{"formula": "ordered In₀.₅Ga₀.₅S", "sg": "Pmn2₁", "xc": "r²SCAN", "density [g/cm³]": 4.47, "energy above competing phases [meV/atom]": 54, "cohesive energy [eV/atom]": 3.47}
{"formula": "strontium iridium oxide (SrIrO₄)", "sg": "C2/c", "xc": "r²SCAN", "calculated least direct gap [eV]": 0.75}
{"formula": "hafnium titanium carbide (HfTi₂C₃)", "sg": "P3̄m1", "case": "(101̄2) facet", "xc": "r²SCAN", "remark": "on (10−12), with the saddle 0.04 eV below the gas", "barrier to splitting gaseous NH3 in r2SCAN [eV]": 0.00}
{"formula": "cuprous hexafluoroantimonate (CuSbF₆)", "sg": "R3̄", "xc": "HSE06", "calculated least direct gap [eV]": 0.74}
{"formula": "manganese iron silicide (Mn₅Fe₅Si₆)", "sg": "Amm2", "xc": "r²SCAN", "density [g/cm³]": 6.24, "energy above competing phases [meV/atom]": 10, "cohesive energy [eV/atom]": 4.56, "states at Fermi level [per eV per atom]": 0.55}
{"formula": "westerveldite (iron monoarsenide)", "xc": "r²SCAN", "net magnetic moment [μB/atom]": 0.0}
{"formula": "vanadium chromium boride (V₂CrB₆)", "sg": "P6/mmm", "xc": "revTPSS", "formation energy [eV/atom]": -0.7}
{"formula": "Hf₂V₂C₃As", "sg": "P6₃/mmc", "case": "rich: C", "xc": "PBEsol", "surface energy of the lowest termination of the easiest face at the C-rich limit [J/m²]": 1.00, "work function of the lowest termination of the easiest face at the C-rich limit [eV]": 5.50}
{"formula": "BaCu7HgIn7O16", "sg": "C2/m", "case": "(010) surface", "xc": "r²SCAN", "surface energy [J/m2]": 0.8}
{"formula": "dinickel boride (Ni₂B)", "sg": "Fddd", "xc": "r²SCAN", "bulk modulus [GPa]": 278, "measured": "Ni2B (I4/mcm): bulk modulus 236.8 GPa (powder, high-pressure X-ray diffraction)"}
{"formula": "ordered BeSe₀.₅S₀.₅", "sg": "I4̄2d", "xc": "HSE06", "net magnetic moment [μB/atom]": 0.0}
{"formula": "NiIr3Pt3Ag3", "sg": "R-3m", "xc": "r²SCAN", "volume [Å³/atom]": 15}
{"formula": "Sb3Te2S", "sg": "P-3m1", "xc": "r2SCAN+rVV10", "bulk modulus [GPa]": 31}
{"formula": "Sc4Sn3O12", "sg": "P-1", "case": "carriers: electrons", "xc": "HSE06 with spin-orbit coupling where it matters, over all directions", "mean electron effective mass [m_e]": 0.51}
{"formula": "YbNb₈C₆As₄", "sg": "P2/m", "xc": "r²SCAN", "net magnetic moment [μB/atom]": 0.0}
{"formula": "potassium tantalum telluride (K₃TaTe₄)", "sg": "I4̄3m", "xc": "HSE06", "calculated least direct gap [eV]": 1.86, "calculated band gap with spin-orbit coupling [eV]": 1.69}
{"formula": "lutetium vanadium oxide (LuV₂O₆)", "sg": "C2/m", "xc": "HSE06", "calculated band gap [eV]": 2.4}
{"formula": "Na₇Be₈MnSiO₄(AsO₄)₇", "sg": "P1", "xc": "r²SCAN", "volume [Å³/atom]": 12}
{"formula": "KCuNpS3", "sg": "Cmcm", "xc": "r²SCAN", "remark": "the magnetic order is undecided", "largest atomic moment [μB]": 2.98, "magnetisation [T]": 0.24}
{"formula": "GdCuHg6Zn8Se8S8", "sg": "Cm", "xc": "r2SCAN+rVV10", "bulk modulus [GPa]": 64}
{"formula": "nickel aluminum silicide (Ni₃Al₃Si₄)", "sg": "Im3̄m", "xc": "r²SCAN", "calculated band gap [eV]": 0.0}
{"formula": "La₆O₈(O₂)", "sg": "C2/m", "case": "(401) facet", "xc": "r²SCAN", "ionization energy [eV]": 5.3}
{"formula": "BeZnGe2As4", "sg": "Pc", "xc": "HSE06", "calculated least direct gap [eV]": 1.29, "calculated band gap with spin-orbit coupling [eV]": 1.13}
{"formula": "Hf₂Zr₂TiC₃N₂", "sg": "Cm", "xc": "r²SCAN", "shear modulus [GPa]": 190, "Young's modulus [GPa]": 456}
{"formula": "cobalt aluminum silicide (Co₃AlSi₅)", "sg": "Imm2", "xc": "r²SCAN", "net magnetic moment [μB/atom]": 0.0}
{"formula": "zinc beryllium sulfide (ZnBeS₂)", "sg": "Pmn2₁", "xc": "r²SCAN", "volume [Å³/atom]": 17}
{"formula": "lithium strontium bromide (Li₂SrBr₄)", "sg": "C2/m", "xc": "HSE06", "calculated band gap [eV]": 5.8}
{"formula": "Li2MgGeS4", "sg": "I-4", "xc": "G0W0 with spin-orbit coupling", "calculated band gap [eV]": 5.0}
{"formula": "neodymium nickel boride (NdNi₄B)", "sg": "Imma", "xc": "r²SCAN", "bulk modulus [GPa]": 165}
{"formula": "YPd2In", "sg": "I4/mmm", "case": "(114) surface, slab: large", "xc": "BEEF-vdW, on RPBE's structures", "adsorption energy of H by BEEF-vdW [eV]": -0.24, "adsorption energy of CO by BEEF-vdW [eV]": -1.19, "adsorption energy of H less that of CO by BEEF-vdW [eV]": 0.95}
{"formula": "strontium tantalum oxide (SrTaO₃)", "sg": "I4/mcm", "case": "(001) facet", "xc": "r²SCAN", "surface energy [J/m2]": 1.2}
{"formula": "magnesium metastannate (MgSnO₃)", "sg": "Pnma", "xc": "HSE06", "volume [Å³/atom]": 11}